DFT results

| compound | space group | theory | result | lab value |
|---|---|---|---|---|
| lithium teflate | P1 | DFT-r2SCAN | crystallographic density D_x 3.94 g/cm³; energy relative to competing phases 25 meV/atom; cohesive energy of the solid 3.58 eV atom⁻¹ | - |
| Au1 K1 Na2 O2 | C2/c | DFT-r2SCAN | V/N 19 Å³/atom | Au1 K1 Na2 O2 (Pnnm): volume 18.71 Å³/atom (diffraction) |
| Te2 Zr3 | I4/mmm | the learned potential PET-MAD (at r2SCAN's structures) | formation energy calculated with a machine-learned force field (MLFF) -0.835 eV atom⁻¹; MLIP energy relative to the mixture of competing phases of other compositions 50 meV/atom; MLIP pressure at the DFT cell 0.6 GPa | - |
| Pd5 Si2 Y2 | P4/mmm | DFT-r2SCAN | total magnetic moment per atom 0.0 μ_B/atom | - |